First-principles data

Crystal & Space group & System & Functional & Result & expt. \\
\hline
YLaSi$_2$O$_7$ & C2, #5 & - & DFT-PBEsol & bulk elastic modulus 128 GPa & - \\
TiYO$_3$ & P3m1, #156 & 5 GPa & DFT (LDA) & total magnetic moment per atom 0.18 μB/atom & TiYO3 (Pnma): net moment = 0.168 μB/atom (in a field of 7 T along the easy axis, at 5 K, by SQUID magnetometry, on a single crystal) \\